{"formula": "SrSiF6", "sg": "R-3m", "xc": "the Bethe-Salpeter equation (on r²SCAN's bands, from G0W0's gap)", "calculated photon energy of the first bright exciton (counted from G0W0's gap) [eV]": 12.13}
{"formula": "CaV2O6 (calcium metavanadate)", "sg": "No. 12", "case": "temperature: 300", "xc": "DFT-HSE06", "lattice thermal conductivity in its best direction at 300 K by the Boltzmann equation in HSE06 [W/(m K)]": 5.88, "mean lattice thermal conductivity with one isotope of each element at 300 K by the Boltzmann equation in HSE06 [W/(m K)]": 3.58, "share of the heat-carrying phonons' scattering that is by four-phonon collisions at 300 K by the Boltzmann equation in HSE06 [%]": 28.7, "free path beyond which half of the heat is carried at 300 K by the Boltzmann equation in HSE06 [nm]": 4.5, "lattice thermal conductivity along a at 300 K by the Boltzmann equation in HSE06 [W/(m K)]": 1.99, "lattice thermal conductivity along b at 300 K by the Boltzmann equation in HSE06 [W/(m K)]": 5.88}
{"formula": "Ge5Te6", "sg": "No. 12", "case": "(100) face", "xc": "r²SCAN+D4", "work function [eV]": 4.88}
{"formula": "InGaAsP", "sg": "R3m", "xc": "DFT-HSE06", "calculated least direct gap [eV]": 0.71}
{"formula": "hafnon (hafnium(IV) silicate)", "xc": "DFT-HSE06", "magnetic moment [μB per atom]": 0.00}
{"formula": "Mg2In2Se5", "sg": "No. 164", "xc": "AMSET without the carriers' screening of phonons (r²SCAN's bands fitted to HSE06's, with spin-orbit coupling)", "mobility of electrons at 900 K by AMSET [cm²/(V s)]": 46, "peak power factor with electrons at 900 K by AMSET [μW/(cm K²)]": 2.9, "Seebeck coefficient with 10¹⁹ electrons per cm³ at 900 K by AMSET [μV/K]": -207, "peak figure of merit with electrons at 900 K for an assumed lattice": 0.22, "mobility of electrons at 900 K by AMSET along the second-best axis [cm²/(V s)]": 50, "rate at which polar phonons scatter electrons in the pure crystal at 900 K [per ps]": 197.9}
{"formula": "LiPbP3O9", "sg": "No. 2", "case": "(01-1) face", "xc": "r²SCAN+rVV10", "surface energy [J/m²]": 0.44}
{"formula": "Cr3Rh7", "sg": "No. 38", "xc": "DFT-r2SCAN", "volume [Å³ per atom]": 13.5}
{"formula": "La2Zr2O7", "sg": "C2/m", "case": "(20-1) surface", "xc": "DFT-r2SCAN", "surface energy [J/m²]": 0.98}
{"formula": "TaWB2", "sg": "No. 38", "xc": "the bands' velocities (r²SCAN, with PBEsol's spin-orbit correction)", "plasma energy in r2SCAN, with any correction for spin-orbit coupling [eV]": 6.19}
{"formula": "CuHg2InS4", "sg": "No. 31", "xc": "DFT-r2SCAN", "bulk modulus [GPa]": 64}
{"formula": "PdGeS", "sg": "No. 29", "xc": "DFT-r2SCAN", "density [g/cm³]": 6.77, "energy above competing phases [meV/atom]": -29, "cohesive energy [eV/atom]": 4.14}
{"formula": "Mg3WO6", "sg": "No. 14", "xc": "DFT-r2SCAN", "electron effective mass [electron masses]": 1.70}
{"formula": "κ-Ga2O3", "sg": "Pna21", "xc": "DFT-r2SCAN", "shear modulus [GPa]": 77, "Young's modulus [GPa]": 205, "measured": "Ga2O3 (Pna21): Young's modulus = 256.1 GPa (film, (001) face, nanoindentation); Ga2O3 (β, C2/m): shear modulus = 88 GPa (single crystal)"}
{"formula": "Ti2NbBi", "sg": "No. 131", "case": "(102) face", "xc": "DFT (LDA)", "surface energy [J/m²]": 1.70}
{"formula": "Zr4CoGa3", "sg": "Pmm2", "case": "(001) surface", "xc": "DFT-r2SCAN", "surface energy [J/m²]": 1.58}
{"formula": "Zr2TiC3", "sg": "No. 164", "xc": "phonons alone in r²SCAN, at 300 K", "mean free path of electrons at 300 K in r2SCAN, with any correction for spin-orbit coupling [nm]": 18.4, "phonon-limited resistivity at 300 K [μΩ cm]": 17.46}
{"formula": "SrHf(BO3)2", "sg": "R-3", "xc": "DFT-r2SCAN", "volume [Å³ per atom]": 12.1}
{"formula": "antifluorite dimagnesium germanide", "xc": "DD-r²SCANH with spin-orbit coupling", "calculated band gap [eV]": 0.63, "measured": "band gap = 0.57 eV"}
{"formula": "Y2ZrO5", "sg": "No. 14", "xc": "DFT-r2SCAN", "calculated least direct gap [eV]": 4.48}
{"formula": "ScCu2", "sg": "P6/mmm", "xc": "DFT-r2SCAN", "magnetic moment [μB per atom]": 0.00}
{"formula": "Fe5Si2B", "sg": "No. 140", "xc": "DFT-r2SCAN", "formation energy [eV per atom]": -0.22}
{"formula": "Nb3AlC2", "sg": "No. 194", "xc": "isotropic Eliashberg theory in r²SCAN", "superconducting temperature by isotropic Eliashberg theory [K]": 0.6}
{"formula": "CaY2O2", "sg": "No. 139", "case": "(103) face", "xc": "r²SCAN+rVV10", "work function [eV]": 2.99}
{"formula": "Al5As3Se3", "sg": "No. 8", "xc": "DFT-HSE06", "calculated least direct gap [eV]": 1.91, "calculated band gap with spin-orbit coupling [eV]": 1.81, "density [g/cm³]": 3.74, "energy above competing phases [meV/atom]": 24}
{"formula": "anti-Ruddlesden–Popper Ba4As2O", "xc": "DFT-r2SCAN", "formation energy [eV per atom]": -1.77}
{"formula": "Ag2MgSnS4", "sg": "P-42m", "xc": "HSE06 with spin-orbit coupling where it matters, averaged at 300 K, over all directions", "mean hole mass in HSE06 [mₑ]": 1.20}
{"formula": "Cu2BeGeS4", "sg": "No. 82", "xc": "DFT-HSE06", "calculated least direct gap [eV]": 2.46, "calculated band gap with spin-orbit coupling [eV]": 2.35, "density [g/cm³]": 4.03, "energy above competing phases [meV/atom]": -13}
{"formula": "Na3MoO3F3", "sg": "No. 146", "xc": "DFT-r2SCAN", "magnetic moment [μB per atom]": 0.00}
{"formula": "Y2Co2I", "sg": "No. 194", "xc": "DFT-r2SCAN", "calculated band gap [eV]": 0.00}
{"formula": "MgIrO4", "sg": "No. 14", "xc": "DFT-r2SCAN", "volume [Å³ per atom]": 10.8}
{"formula": "NaBa3In", "sg": "Cmcm", "xc": "r²SCAN+rVV10", "largest atomic moment [μB]": 0.17, "magnetisation [T]": 0.00, "size of the spin polarisation at Fermi level [%]": 0.00, "lead of parallel spins over the best other order [meV per magnetic atom]": -18}